Simulation summary

CaAgAs in P6_3/mmc, hexagonal
functional: CHGNet 0.3.0 (machine-learned potential)
volume: 22.8 Å³ per atom
measured: CaAgAs (P-62m): volume 21.32 Å³/atom (diffraction)

ZrSn3S8 in R-3m, rhombohedral
functional: PBE
elastic constant C13: 17.02 GPa
elastic constant C33: 74.77 GPa
elastic constant C44: 19.88 GPa
Poisson's ratio (Hill average): 0.243
longitudinal speed of sound in a polycrystal: 4.089 km/s
transverse speed of sound in a polycrystal: 2.382 km/s

rock-salt HfN in Fm-3m, cubic
functional: rSCAN
bulk modulus: 294 GPa
measured: bulk modulus 260 GPa

C15 ZrMo2
functional: PBE+rVV10L
density of states within about 0.2 eV of the Fermi level: 0.564 states/eV per atom

C11b NbSi2
functional: PBEsol
density: 5.700 g/cm³
mean distance to the nearest neighbour: 2.669 Å
lattice constant a: 3.255 Å
lattice constant c: 8.199 Å
mean distance from the Nb site to its 10 nearest neighbours: 2.691 Å
measured: NbSi2 (P6222): density 5.45 g/cm³ (pycnometric, pycnometry)

Rb2FCl in Pma2, orthorhombic, -0.5% uniaxial strain along [100]
functional: PET-OMat-S (machine-learned potential)
volume: 33.1 Å³ per atom

HfPtS2Se2 in P2/m
functional: PBE
remark: doubtful: it includes the strain energy of another functional's geometry
formation energy: -0.84 eV per atom

Mg2GeSnO6 in Cc, monoclinic
functional: r2SCAN
density: 4.392 g/cm³
mean distance to the nearest neighbour: 1.868 Å
lattice constant a: 10.94 Å
lattice constant b: 9.106 Å
lattice constant c: 5.550 Å
β of the conventional cell: 113.2 °

Cr2Ni3Zn in P4/mmm
functional: PBE
remark: doubtful
magnetic moment: 0.00 μB per atom

HfWN2 in P-6m2, hexagonal, +4.5% biaxial strain in the (0001) plane, other dimensions held
functional: optB88-vdW
density of states within about 0.2 eV of the Fermi level: 0.338 states/eV per atom
mean Fermi velocity: 2.678 10⁵ m/s
energy relative to the unstrained cell: 90.99 meV/atom
mean in-plane stress, positive in tension: 26.59 GPa

CuBiTe2 in P-4m2, tetragonal
functional: LDA
density of states within about 0.2 eV of the Fermi level: 0.080 states/eV per atom

Mn3GaN in Pm-3m, cubic, spins alternating (111) planes
functional: PBE
magnetic moment: 0.00 μB per atom

SiS2 in P6_222, hexagonal
functional: PBEsol
volume: 26.0 Å³ per atom
measured: SiS2 (I-42d): volume 21.34 Å³/atom (diffraction)

SnCd3Se2Te2 in C2/m, +1% biaxial strain in the (001) plane
functional: PBEsol
density of states within about 0.2 eV of the Fermi level: 0.131 states/eV per atom
energy relative to the unstrained cell: 1.416 meV/atom
mean in-plane stress, positive in tension: 0.976 GPa

IrInBi in F-43m, cubic
functional: PET-MAD-S 1.6 (machine-learned potential)
remark: without LO-TO splitting
highest zone-center phonon: 130 cm⁻¹

Li2MgSi2O6 in R-3, rhombohedral, at 3 GPa
functional: rigid-ion Morse (force field)
volume: 9.1 Å³ per atom

Pb2CuN2 in I4/mmm, tetragonal, on the lattice of Pb2ZnN2
functional: PBEsol
mean distance to the nearest neighbour: 2.018 Å
mean distance from the Cu site to its 2 nearest neighbours: 1.804 Å

CaCdZnSb2 in P3m1, +2% biaxial strain in the (0001) plane
functional: PBEsol
strain normal to the (0001) plane: -1.598 %

LaAgOS in P3m1, trigonal
functional: PET-OMat-S (machine-learned potential)
volume: 22.3 Å³ per atom
measured: LaAgOS (P4/nmm): volume 18.53 Å³/atom (diffraction)

Zn3S2Te in P3m1
functional: Stillinger-Weber (force field)
shear modulus (Hill average): 36.87 GPa
Young's modulus (Hill average): 99.07 GPa
elastic constant C11: 190.1 GPa
elastic constant C12: 94.74 GPa
elastic constant C13: 68.87 GPa
elastic constant C33: 131.0 GPa

ordered Si0.5Ge0.5 in C2/c, monoclinic, at 1 GPa
functional: HSE06@PBE
calculated smallest direct gap: 1.201 eV

RhCo in P3m1, trigonal
functional: PBEsol
lowest optical phonon at the zone centre (negative if imaginary): 102.3 cm⁻¹

ordered ZnSe0.4Te0.6 in I-4m2, tetragonal, -1.5% uniaxial strain along [001]
functional: PET-OMat-S+D3(BJ) (machine-learned potential)
energy relative to the unstrained cell: 0.703 meV/atom
uniaxial stress, positive in tension: -0.577 GPa

SnSi3C4 in Amm2, +1.5% uniaxial strain along [001]
functional: GFN1-xTB (tight binding)
calculated smallest direct gap: 1.871 eV

TiNbAlC in P-6m2, P-6m2 order with 33% unlike pairs
functional: SCAN
density of states within about 0.4 eV of the Fermi level: 0.318 states/eV per atom

ordered Mg0.5Zn0.5F2 in I4_1/amd, tetragonal
functional: HSE06@PBE
calculated band gap: 6.59 eV

GeSi2C2Sn in Cm, monoclinic, -2% uniaxial strain along [001]
functional: PBEsol
lattice constant a: 11.42 Å
lattice constant b: 3.469 Å
lattice constant c: 4.962 Å
density: 5.023 g/cm³
mean distance to the nearest neighbour: 2.015 Å
shortest distance from Si to its first shell of neighbours: 1.885 Å

dhcp Pd, +2% biaxial strain in the (0001) plane
functional: PBE
calculated band gap: 0.00 eV
measured: unstrained Pd (Fm-3m): band gap 0 eV (a metal, no gap)

ordered Sn0.5Ge2.5N4 in R-3m, rhombohedral
functional: LDA
density: 6.853 g/cm³
mean distance to the nearest neighbour: 1.930 Å
lattice constant a: 5.864 Å
lattice constant c: 14.50 Å
mean distance from the Sn site to its 6 nearest neighbours: 2.096 Å

HfNbO4 in Pc
functional: PBE
calculated band gap: 0.00 eV

NaLiBi2O6 in R3, rhombohedral
functional: PBE
formation energy: -1.16 eV per atom

Sr2ZrPbO6 in Pmm2, orthorhombic
functional: r2SCAN+rVV10
calculated smallest direct gap: 1.827 eV